DFT results

DFT (PBEsol) predicts that CsRbAuCl (R3m) has an average ε∞ of 3.158, a directionally averaged long-wavelength refractive index of 1.777 and a birefringence (ne − no) of -0.046. DFT (PBEsol) gives Sc2In2YN5 (R-3m) (remark: doubtful) an average ε∞ of 10.34, a mean κ_lat (T = 300 K) of 8.524 W/m·K, an in-plane (⊥ c) lattice thermal conductivity at 300 K of 9.522 W/m·K, a c-axis κ_lat at 300 K of 6.529 W/m·K, a Tr(κL)/3 at 300 K with zero isotopic mass variance of 8.529 W/m·K and a directionally averaged long-wavelength refractive index of 3.216. DFT (PBEsol) predicts that monoclinic SrAl₂O₄ (P2₁/m, #11) has an average ε∞ of 3.352 and a directionally averaged long-wavelength refractive index of 1.831. Experiment gives SrAl2O4 (P21) a refractive index of 1.649 (at 589 nm, least principal value). DFT (PBEsol) predicts that monoclinic Ba₂CaWO₆ (C2/m, #12) has an average ε∞ of 4.585 and a directionally averaged long-wavelength refractive index of 2.141. r²SCAN+D3(BJ)-ATM gives orthorhombic MgGeN₂ (Pna2₁, #33) an average ε∞ of 4.641 and a directionally averaged long-wavelength refractive index of 2.154. r2SCAN meta-GGA gives Ga2STe2 (Cc) an average ε∞ of 7.485 and a directionally averaged long-wavelength refractive index of 2.736. SOGGA gives orthorhombic Li₂TaNbO₆ (Imm2, #44) an average ε∞ of 4.688 and a directionally averaged long-wavelength refractive index of 2.165. r2SCAN meta-GGA predicts that beta-CuAlO₂ (remark: doubtful) has an average ε∞ of 4.199 and a directionally averaged long-wavelength refractive index of 2.049. Experimentally, CuAlO2 (R-3m) has an electronic permittivity of 5.1 (single crystal, in the basal plane, fit to refractive-index dispersion from interference fringes).